Computed values

| crystal | symmetry | case | functional | remark | result | measured |
|---|---|---|---|---|---|---|
| IrO2 | P42/mnm | +2% uniaxial strain along [110], other dimensions held | r2SCAN | - | ρ(300 K) 9.5 μΩ·cm | unstrained IrO2 (P42/mnm): resistivity = 50 μΩ cm (300 K) |
| tetragonal RhPt3 | P4/mmm | - | SCAN+rVV10 | - | atomic volume 14.4 Å³ per atom | - |
| orthorhombic SrCo2O3 | Cmmm | - | r2SCAN | - | density 5.382 g/cm3; average nearest-neighbor distance 1.982 Å; lattice constant a 3.851 Å; unit-cell edge length b 11.38 Å; cell parameter along the c axis 3.570 Å; mean bond length between the Co site and its 4 nearest neighbours 1.893 Å | - |
| cubic Ca2Sn | Fm-3m | - | r2SCAN | - | atomic volume 35.9 Å³ per atom | - |
| orthorhombic TaVPt6 | Cmmm | - | r2SCAN | - | density of states within about 0.4 eV of the Fermi energy 0.627 states/eV per atom; spin polarization near EF 27.13 %; maximum zone-centre phonon frequency ω_max of the modelled cell 195.8 cm-1; maximum atom-resolved spin moment 1.519 Bohr magnetons; mixing enthalpy with respect to I4/mmm VPt3 and I4/mmm TaPt3 -1.011 meV per atom | - |
| tetragonal zircon BiVO4 | I4_1/amd | +0.8% uniaxial deformation along [100] | PBE0 | - | lowest Γ-point phonon frequency excluding acoustic modes (imaginary reported as negative) 36.29 cm-1 | - |
| SrAgO2 | P4/mmm | - | BEEF-vdW | - | c13 18.86 GPa; c33 125.9 GPa; c44 20.97 GPa; Hill-averaged Poisson ratio 0.283; polycrystalline longitudinal sound velocity 4.891 km s⁻¹; polycrystalline transverse sound velocity 2.690 km s⁻¹ | - |
| hexagonal LiO | P-6m2 | +1.5% [0001]/[11-20] shear strain | HSE06 | - | calculated smallest valence-to-conduction band gap at the same k-point 4.663 eV; strain energy per atom 0.075 meV per atom; tangential stress 0.149 GPa | unstrained LiO (P63/mmc): optical gap = 3.0 eV (powder, 295 K, UV/Vis diffuse reflectance) |
| monoclinic In3Al3P5As | Cm | - | PBEsol | - | atomic volume 23.2 Å³ per atom | - |
| rhombohedral Zn2Ga2O5 | R3m | - | MACE-MPA-0 (machine-learned potential) | - | lowest Γ-point phonon frequency excluding acoustic modes (imaginary reported as negative) 62.90 cm-1 | - |
| hexagonal LaCu2Ga3 | P6/mmm | - | LDA | - | atomic volume 16.5 Å³ per atom | - |
| trigonal GaAl3N2As2 | P3m1 | - | r2SCAN | - | formation energy -0.49 eV atom⁻¹ | - |
| monoclinic SnGeS4 | P2_1 | - | r2SCAN | - | conduction-band effective mass 0.48 m0 | - |
| rhombohedral Cd4SSeTe2 | R3m | (0001) biaxial strain, ε = +0.5% | PET-MAD-S 1.6 (machine-learned potential) | - | lowest Γ-point phonon frequency excluding acoustic modes (imaginary reported as negative) 23.10 cm-1 | - |
| triclinic Pt10GaSn | P-1 | - | r2SCAN | - | density 19.05 g/cm3; average nearest-neighbor distance 2.745 Å; lattice constant a 4.793 Å; unit-cell edge length b 6.314 Å; cell parameter along the c axis 6.878 Å; avg. distance from Sn to its 12 NNs 2.816 Å | - |
| InAl2NAs2 | P3m1 | -1.5% biaxial strain in the (0001) plane | PBEsol+D3(BJ) | - | calculated E_gap 0.00 eV | - |
| stannite Ag2ZnSnTe4 | - | - | PET-OMat-S (machine-learned potential) | - | shear modulus (VRH average) 13.80 GPa; Young's modulus (Voigt–Reuss–Hill average) 36.88 GPa; c11 47.70 GPa; c12 32.34 GPa; c13 31.68 GPa; c33 50.92 GPa | - |
| tetragonal In2Al3PAs4 | I-4m2 | +1.2% [001]/[100] shear strain | rVV10 | - | calculated smallest valence-to-conduction band gap at the same k-point 0.849 eV | - |
| tetragonal Ga4GeO4 | I-4 | - | PBEsol | - | formation energy -1.24 eV atom⁻¹ | - |
| Cr6ZnSi | P4/mmm | - | PET-OMat-S (machine-learned potential) | - | c44 112.3 GPa; Hill-averaged Poisson ratio 0.190; polycrystalline longitudinal sound velocity 5.793 km s⁻¹; polycrystalline transverse sound velocity 3.585 km s⁻¹; elastic Debye temperature θD 509.4 K | - |
| YAlGe | P-6m2 | - | PBEsol | - | density of states within about 0.2 eV of the Fermi energy 0.180 states/eV per atom; average band velocity magnitude at EF 4.466 10⁵ m/s; direction-averaged Drude plasma frequency 2.374 eV; unscreened plasma frequency along c 2.344 eV; direction-averaged ρλ 49.85 10⁻¹⁶ Ω m²; basal-plane resistivity scaling figure of merit (ρ0λ) 49.90 10⁻¹⁶ Ω m² | - |
| tetragonal AgCuAl2Se4 | I-42m | - | HSE06 | - | calculated smallest valence-to-conduction band gap at the same k-point 1.784 eV | - |
| triclinic CuAg3Si2Se6 | P1 | - | HSE06 | - | density 5.292 g/cm3; average nearest-neighbor distance 2.367 Å; lattice constant a 6.606 Å; unit-cell edge length b 7.046 Å; cell parameter along the c axis 7.067 Å; avg. distance from Cu to its 4 NNs 2.468 Å | - |
| orthorhombic HfV2AlIn3 | Fmm2 | - | PET-OMat-S (machine-learned potential) | - | polycrystalline transverse sound velocity 2.485 km s⁻¹; elastic Debye temperature θD 310.2 K | - |
| monoclinic K2TeSOF4 | Cm | - | PBEsol | - | formation energy -1.85 eV atom⁻¹ | - |
| Cs2TaF4 | Fmmm | - | LDA+U | - | density of states within about 0.4 eV of the Fermi energy 0.773 states/eV per atom | - |
| GaAl2N3 | Immm | - | PET-MAD-S 1.6 (machine-learned potential) | - | directionally averaged lattice thermal conductivity κL at room temperature 20.04 W m⁻¹ K⁻¹; mean phonon thermal conductivity κph at room temperature, excluding phonon-isotope scattering 20.17 W m⁻¹ K⁻¹ | - |
| PtMn3B2 | Fmm2 | - | r²SCAN-L | - | density of states within about 0.2 eV of the Fermi energy 0.805 states/eV per atom; spin polarization near EF -15.42 %; maximum atom-resolved spin moment 2.939 Bohr magnetons | - |
| monoclinic Ga2BNP2 | Cm | - | PBEsol | doubtful: the gap is so narrow that the bands may be inverted | conduction-band effective mass 0.34 m0 | - |
| MgCdZn2S4 | R3m | -3.6% uniaxial strain along [11-20], other dimensions held | r2SCAN | - | static dielectric constant ε0 7.9 | - |
| cubic SrSc2Se4 | Fd-3m | - | r2SCAN | - | lowest Γ-point phonon frequency excluding acoustic modes (imaginary reported as negative) 61.71 cm-1; ε∞ (isotropic average) 5.928; static refractive index n(0) averaged over directions 2.435; extraordinary minus ordinary refractive index 0.000 | - |
| trigonal PdAuNiSn2 | P3m1 | +1% biaxial strain in (10-10), no Poisson relaxation | PBEsol | without LO-TO splitting | ω_max(Γ) 205 cm-1 | - |